Simulation summary

Within LDA (VWN)+SOC, cubic GeTe is found to have a theoretical minimum direct energy gap of 0.201 eV.

Within r2SCAN0, La2ZnZrO6 (space group R-3) is found to have a theoretical minimum direct energy gap of 6.848 eV.

Cd6ZnSeTe6 (space group Cm) was studied in HSE06@PBE, where its theoretical minimum direct energy gap equals 1.331 eV.

CaMnO3 (space group Pnma) (antiferromagnetic order between adjacent (010) planes) was studied in mBJ, where its theoretical minimum direct energy gap equals 1.887 eV. In experiments on CaMnO3 (Pnma), the optical gap is 1.55 eV (at room temperature, from the onset of optical conductivity).

A sheet of BiSbTe3 was studied in hybrid DFT (HSE06), where its theoretical minimum direct energy gap equals 1.426 eV.

YSc2InN4 (space group P2/m) (+2.4% biaxial strain in the (001) plane) was studied in hybrid DFT (HSE06), where its theoretical minimum direct energy gap equals 1.814 eV.

CuI (space group P4/nmm) was studied in PBE+D3(BJ), where its theoretical minimum direct energy gap equals 1.493 eV. In experiments on CuI (γ, F-43m), the band gap is 3.1 eV (direct).

Within DFT-LDA, K2Na2OI2 (space group I4/mmm) is found to have a theoretical minimum direct energy gap of 1.339 eV.

Within DFT (PBE), Li2TaNbO6 (space group R-3) (-4.5% biaxial strain parallel to (11-20), zero out-of-plane strain) is found to have a theoretical minimum direct energy gap of 2.979 eV.

MgSiO3 (space group R3c) (+1.2% biaxial strain in the (0001) plane) was studied in WC, where its theoretical minimum direct energy gap equals 4.889 eV. In the lab, unstrained MgSiO3 (enstatite, Pbca) shows a band gap of 8.8 eV (300 K, normal-incidence specular reflectance).

Ga2AlN3 (space group Immm) (-0.5% uniaxial strain parallel to [001]) was studied in HSE06@PBE, where its theoretical minimum direct energy gap equals 2.720 eV. In the lab, Ga2AlN3 (alloy, P63mc) shows a band gap of 4.09 eV (film, photoluminescence peak).

Within hybrid DFT (HSE06), HfSe2 (space group Pa-3) is found to have a theoretical minimum direct energy gap of 0.796 eV. Measurements on HfSe2 (1T, P-3m1) find a smallest direct gap of 2.02 eV (reflectivity).